1. ordered Nb2Te2Se0.5S0.5 [#10], 2/2 superlattice: PBEsol atomic volume 21.7 A^3/atom
2. La2AgAuO4 (lanthanum silver gold oxide) [#3], 2/2 superlattice: SG4 hole conductivity effective mass (directional harmonic mean) 0.711 m_0
3. intermetallic MnCuCo4Sn2 [#123], 1/1 superlattice: r²SCAN (remark: doubtful: it relaxed to a cell whose proportions differ from the given one's by over 8%) heat of formation 0.09 eV atom⁻¹
4. Fe3AlSi2 (iron aluminum silicide) [#123]: HSE12 calculated bandgap 0.00 eV
5. Ti2TaNbBi2 [P21/m], 2 + 2 superlattice: PBEsol bulk modulus B_0 133 GPa
6. AgCuAl2Se2Te2 [#5]: PET-OMat-S+D3(BJ) (machine-learned potential) bulk modulus B_0 57 GPa
7. ordered Hf1.5Ti1.5Au [#47], 1/1 superlattice: PET-OMat-S (machine-learned potential) bulk modulus B_0 118 GPa
8. intermetallic TaMoCu3Ni3 [#187], 1/1 superlattice: r²SCAN average DOS within approximately ±0.4 eV of the Fermi level 1.009 states/eV per atom
9. HfNiCuAl [P-3m1]: r²SCAN average DOS within approximately ±0.4 eV of the Fermi level 0.427 states/eV per atom
10. Fe3Co [Pmmn]: PBEsol (remark: doubtful) crystallographic density D_x 9.441 g/cm^3, average nearest-neighbour interatomic distance 2.387 Å, cell parameter a 3.875 Å, unit-cell parameter b 4.840 Å, lattice constant c 4.247 Å, average distance between Fe and its 12 nearest neighbours 2.415 Å
11. Mg2GeSiN4 [I-4]: WC (remark: doubtful) hole conductivity effective mass (directional harmonic mean) 1.425 m_0
12. intermetallic La2AgAuIn6 [#99], 1/1 superlattice: vdW-DF3-opt1 (remark: doubtful: differences from other cells or methods may come from unequal k-meshes, smearings or other settings) average DOS within approximately ±0.4 eV of the Fermi level 0.350 states/eV per atom
13. intermetallic OsRuAl4 [#14], 2/2 superlattice: PBEsol atomic volume 13.9 A^3/atom
14. ordered Mg2Zn0.5Hg0.5As2 [#156], 1/1 superlattice: r2SCAN+D3(BJ) atomic volume 20.4 A^3/atom
15. ordered Ba0.5Sr0.5Se0.25S0.25Te0.5 [#25], 1/1 superlattice: MS1 hole conductivity effective mass (directional harmonic mean) 0.519 m_0
16. B19 TiAu [#51]: HISS net magnetic moment μ 0.73 μB per atom
17. intermetallic CoRhPt4 [#67], 2/2 superlattice: r²SCAN net magnetic moment μ 0.68 μB per atom
18. TiVB2 [P21/m], 4 + 4 superlattice: PBEsol average DOS within approximately ±0.4 eV of the Fermi level 0.450 states/eV per atom
19. rock-salt InP [Fm-3m]: HSE06 (remark: doubtful: it includes the strain energy of another functional's geometry) heat of formation 0.00 eV atom⁻¹; vs observed: InP (F-43m): formation enthalpy -75 kJ/mol (298 K, thermochemical tables)
20. ordered GaTe0.25Se0.25S0.5 [#156], 1/1 superlattice: rev-vdW-DF2 (remark: doubtful: the gap is so narrow that the bands may be inverted) hole conductivity effective mass (directional harmonic mean) 0.246 m_0
21. BaScN3 (barium scandium nitride) [#221]: PBEsol bulk modulus B_0 107 GPa
22. ordered LuTa0.5Nb0.5O4 [#5], 1/1 superlattice: r²SCAN heat of formation -3.48 eV atom⁻¹
23. AuIn2Sn2Sb (gold indium tin antimonide) [#13], 2/2 superlattice: r2SCAN+D3(BJ)-ATM heat of formation -0.02 eV atom⁻¹
24. ordered TiPdSi0.5Ge0.5 [#11], 2/2 superlattice: PBEsol bulk modulus B_0 176 GPa
25. hcp Au [P63/mmc]: SevenNet-l3i5 (machine-learned potential) C44 12.63 GPa, Voigt-Reuss-Hill Poisson ratio ν_VRH 0.444, longitudinal acoustic velocity (polycrystalline average) 2.954 km s⁻¹, speed of sound (shear waves, polycrystal) 0.942 km s⁻¹, elastic-constant Debye temperature T_D 121.4 K; vs observed: Au (Fm-3m): Poisson's ratio 0.44 (annealed), longitudinal speed of sound 3240 m/s (293 K, hard-drawn); Au (fcc, Fm-3m): Debye temperature 170 K (298 K); Au (phase not stated): transverse speed of sound 1.2 km/s (293 K, isotropic solid)
26. intermetallic Ti4Ni3Pt3 [#12], 2/2 superlattice: MACE-MPA-0 (machine-learned potential) arithmetic mean of the Voigt and Reuss shear moduli 51.81 GPa, VRH Young's modulus 139.2 GPa, Voigt-Reuss-Hill Poisson ratio ν_VRH 0.343, longitudinal acoustic velocity (polycrystalline average) 4.460 km s⁻¹, speed of sound (shear waves, polycrystal) 2.181 km s⁻¹, elastic-constant Debye temperature T_D 298.9 K
27. RuSi2 (ruthenium silicide) [#123]: SCAN average DOS within approximately ±0.4 eV of the Fermi level 0.265 states/eV per atom
28. intermetallic Mg2PdCu3 [#166]: MACE-MPA-0 (machine-learned potential) heat of formation -0.28 eV atom⁻¹
29. TiCoGe [Pnma]: PET-OMat-S (machine-learned potential) elastic-constant Debye temperature T_D 442.7 K
30. Mg4Ta2Pd3Pt3 [Pmma], 2 + 2 superlattice: PBEsol heat of formation -0.66 eV atom⁻¹
31. ordered Mg0.75Zn0.25Se [#215]: vdW-DF2 bulk modulus B_0 44 GPa
32. intermetallic Ag6InSn [#67], 2/2 superlattice: PET-OMat-S (machine-learned potential) bulk modulus B_0 71 GPa